Calculated properties

PET-OMat-S (machine-learned potential) run on RbCd₂Zn₂As₃ [P-4m2] finished: volume = 26.0 Å³ per atom
LAK run on ZrIr₂Pd [P4/mmm] finished: energy of formation = -0.70 eV per atom
PBE0 run on ordered Ga₀.₂₅Al₀.₇₅Sb₀.₂₅As₀.₇₅ [P3m1] finished: calculated band gap = 1.37 eV
SevenNet-l3i5 (machine-learned potential) run on ordered Cd₀.₅Hg₀.₅S [R3m], (10-10) plane strained biaxially by +0.75% finished: energy relative to the unstrained cell = 0.640 meV/atom, mean in-plane stress, positive in tension = 0.512 GPa
mBEEF run on PdCrSe₄ [P2/m], magnetic ordering: ferromagnetic (remark: doubtful: it includes the strain energy of another functional's geometry) finished: energy of formation = -0.37 eV per atom
r²SCAN run on La₆Sn₃O₂ [I4/mmm], (001) plane strained biaxially by +0.8% finished: density of states within about 0.4 eV of the Fermi level = 0.501 states/eV per atom, energy relative to the unstrained cell = 1.352 meV/atom, mean in-plane stress, positive in tension = 0.938 GPa
r²SCAN run on Fe₄Co₆Pd₅Pt [P-1] (remark: doubtful: the cells may differ in a second way, such as a distortion that only some of them made, so their differences needn't come from the stated change) finished: density of states within about 0.4 eV of the Fermi level = 0.807 states/eV per atom, spin polarisation near the Fermi level = -68.39 %, largest spin moment on one atom = 3.016 μB
LAK run on titanium(II) sulfide (TiS) [P-6m2], at 16 GPa finished: volume = 13.9 Å³ per atom [expt.: TiS (R-3m) at ambient pressure: volume 14.86 Å³/atom (diffraction)]